Computed values

When TaNbNi2Si2 [Pmn2_1, no. 31] (P = 16 GPa) is calculated with HSE, the D(E) averaged from about 0.4 eV below to about 0.4 eV above EF is 0.375 states/eV per atom.

When ZrNiGe4 [P4/mmm, no. 123] is calculated with OFR2 (remark: doubtful: it includes the strain energy of another functional's geometry), the ΔEf is -0.25 eV per atom.

We ran r2SCAN+rVV10 on In2Sb4N3P3 [P3m1] (on the lattice of Ga2Sb4N3P3) and found that its calculated E_gap is 0.00 eV.

When CaY3Al8 [R3m, no. 160] is calculated with r²SCAN, the ΔEf is -0.53 eV per atom.

We ran WC on W2Fe3Si [P6_3/mmc, no. 194] (ferromagnetic alignment) and found that its calculated E_gap is 0.00 eV.

When GaAl2BN4 [P2/m, no. 10] is calculated with SCAN, the conduction-band effective mass is 0.41 m_e.

We ran r2SCAN+rVV10 on Hg6S2SeTe3 [Pmmm, no. 47] and found that its D(E) averaged from about 0.4 eV below to about 0.4 eV above EF is 0.409 states/eV per atom.

We ran r²SCAN on MgY2SnO6 [P-6m2, no. 187] and found that its conduction-band effective mass is 0.66 m_e.

We ran HSE on K3Na2AuO2Te [P-4m2, no. 115] (ε_biax = +2% in the (001) plane) and found that its calculated Eg (direct) is 2.838 eV, its hole effective mass mh* harmonically averaged over directions is 1.208 m_e, its elastic strain energy is 3.319 meV per atom and its mean in-plane stress σ∥ (positive = tensile) is 0.946 GPa.

We ran MACE-MPA-0 (machine-learned potential) on Ca2LaNbO6 [C2/m, no. 12] and found that its volume is 14.7 Å3/atom.

We ran HSE06+BSE on ilmenite MgTiO3 and found that its Eb (lowest direct exciton) is 0.931 eV, its energy of the lowest optically active exciton is 4.454 eV and its BSE refractive index at 589 nm is 2.221. Experimentally, MgTiO3 (R-3) has a refractive index of 2.19 (geikielite (hexagonal), mean index).

We ran GGA-PBEsol on V6WPd [I4/mmm, no. 139] and found that its lowest optical phonon frequency at Γ (imaginary shown as negative) is 143.5 cm⁻¹.

We ran HSE on rutile WO2 [P4_2/mnm, no. 136] (ε_biax = -0.5% in the (100) plane) and found that its calculated E_gap is 0.00 eV.

When delafossite CuAlO2 [R-3m, no. 166] is calculated with HSE, the a is 2.852 angstrom, the unit-cell edge length c is 16.95 angstrom, the crystal density is 5.111 g cm⁻³, the avg. NN distance rNN is 1.875 angstrom, the minimum first-shell distance around O is 1.865 angstrom and the distance from O to its farthest first-shell neighbor is 1.906 angstrom. Experimentally, it has a = 2.86, c = 16.94 Å (3-layer polytype, powder) and a density of 5.104 g/cm³ (rhombohedral, X-ray).

We ran MS1 on TiIrSi [Pnma, no. 62] and found that its D(E) averaged from about 0.4 eV below to about 0.4 eV above EF is 0.606 states/eV per atom.

When Hf2Nb2B3 [C2/m, no. 12] (ε_biax = -1% in the (001) plane) is calculated with GGA-PBEsol, the volume is 14.2 Å3/atom.

We ran rev-vdW-DF2 on LaPd3Ge [Imma] and found that its D(E) averaged from about 0.2 eV below to about 0.2 eV above EF is 0.553 states/eV per atom.

When ordered Ta1.5Nb0.5O5 [P1, no. 1] (uniaxial strain ∥ [100]: -1.5%) is calculated with DD-RSH-CAM, the calculated E_gap is 5.11 eV.

When Co3Pt [P-6m2, no. 187] is calculated with DFT-LDA, the D(E) averaged from about 0.2 eV below to about 0.2 eV above EF is 0.902 states/eV per atom, the average electron speed at the Fermi level is 3.425 10⁵ m/s, the spin polarisation in the vicinity of the Fermi level is -58.25 % and the largest single-site spin moment (m_max) is 1.690 μ_B.

When CaCuO2 [Cmmm, no. 65] (ε_biax = -3% in the (010) plane) is calculated with MACE-MPA-0 (machine-learned potential), the volume is 11.5 Å3/atom.

We ran OFR2 on ZrNb2WC4 [R3m, no. 160] and found that its D(E) averaged from about 0.2 eV below to about 0.2 eV above EF is 0.326 states/eV per atom.

We ran GGA-PBEsol on AgSbSe [Pnma] and found that its ΔEf is -0.04 eV per atom.

When Li4SrCS [P-6m2, no. 187] is calculated with r²SCAN, the crystal density is 2.157 g cm⁻³, the avg. NN distance rNN is 2.264 angstrom, the a is 4.518 angstrom and the mean first-shell distance at the Li site is 2.746 angstrom.

When B4N2PAs [Cm, no. 8] is calculated with r²SCAN, the ΔEf is -0.18 eV per atom.